Q: What does PET-OMat-S (machine-learned potential) give for ordered TiTa0.5Nb0.5W2 in P2/m?
A: The bulk modulus is 206 GPa.

Task: estimate the PBEsol result for HfGeO4 in Cmmm.
Answer: bulk modulus 228 GPa
In the lab, HfGeO4 (I41/a) shows a bulk modulus of 242 GPa (high-pressure angle-dispersive powder X-ray diffraction).